Calculated properties

TiZrHfS6 (space group P312)
functional: HSE06+D3(BJ)
remark: without LO-TO splitting
highest phonon wavenumber at q = 0 (without LO–TO splitting): 362 cm⁻¹

Ni2CuW (space group I-4m2), in the WPtNi2 lattice
functional: DFT (LDA)
calculated electronic band gap: 0.0 eV

ZnCu2Sc3 (space group P4/mmm), uniaxial strain ε = -0.5% along [110]
functional: rMS-RPBEl
electronic density of states near the Fermi level (within about 0.2 eV): 0.661 states/eV per atom
strain-induced change in total energy: 0.267 meV per atom
uniaxial stress (tension positive): -0.600 GPa

AlLiCs2Cl6 (space group Fm-3m)
functional: DFT-PBEsol
low-frequency dielectric constant: 16

SnPbSSe (space group R3m), ε_biax = +2.4% in the (0001) plane, all other strains zero
functional: DFT-PBEsol
remark: without LO-TO splitting
highest phonon wavenumber at q = 0 (without LO–TO splitting): 212 cm⁻¹

LiCu6In (space group P-6m2)
functional: r2SCAN-L
cell volume per atom: 13 Å3/atom

K2SnCl6 (potassium hexachlorostannate(IV)) (space group P-3m1)
functional: SOGGA
cell volume per atom: 28 Å3/atom
experiment: K2SnCl6 (P4/mnc): volume 27.61 Å³/atom (diffraction)

AgScSr2O4 (space group P4/mmm)
functional: DFT-PBEsol
elastic stiffness c13: 41.62 GPa
elastic stiffness c33: 229.2 GPa
elastic stiffness c44: 5.35 GPa
Poisson's ratio (Hill): 0.365

In4Co4BiSb3 (space group P-43m), +2% uniaxial strain along [110]
functional: OFR2
electronic density of states near the Fermi level (within about 0.4 eV): 0.789 states/eV per atom

BC8 silicon, -0.5% equibiaxial strain in (111)
functional: DFT (r2SCAN)
a-axis length: 6.627 angstrom
density: 2.564 g/cc
average nearest-neighbor distance: 2.314 angstrom
shortest Si–X distance (X in the first shell): 2.313 angstrom
longest Si bond length in the first coordination shell: 2.389 angstrom
strain component in the direction normal to (111): 0.232 %
experiment: Si (Si-III (gamma), cubic, Ia-3): density 2.559 g/cm³ (metastable, after pressure release); unstrained Si (dense form, cubic, Ia-3): a = 6.64 Å

CsCaP (space group P4/nmm), -0.5% biaxial strain in the (001) plane
functional: r2SCAN+D4
calculated smallest direct gap: 2.097 eV

GeS2 (germanium(IV) sulfide) (space group I-42d), +2.4% strain along the [110] axis, no transverse cell relaxation
functional: DFT (r2SCAN)
average nearest-neighbor distance: 2.230 angstrom
shortest Ge–X distance (X in the first shell): 2.230 angstrom
longest Ge bond length in the first coordination shell: 2.231 angstrom

GaCl (gallium monochloride) (space group Cmcm)
functional: r2SCAN+D3(BJ)
remark: doubtful: it relaxed to a cell whose proportions differ from the given one's by over 8%
calculated smallest direct gap: 1.102 eV

Au2Nb5Ta3 (space group Amm2), under 8 GPa
functional: hybrid DFT (HSE06)
calculated electronic band gap: 0.0 eV

Ti2HfBi (space group P4/mmm)
functional: LAK
electronic density of states near the Fermi level (within about 0.2 eV): 0.975 states/eV per atom
mean carrier speed at the Fermi energy: 2.599 10⁵ m/s

GaZn3AlSe6 (space group R3m), in the ScZn3GaSe6 lattice
functional: r2SCAN+D3(BJ)
remark: without LO-TO splitting
highest phonon wavenumber at q = 0 (without LO–TO splitting): 340 cm⁻¹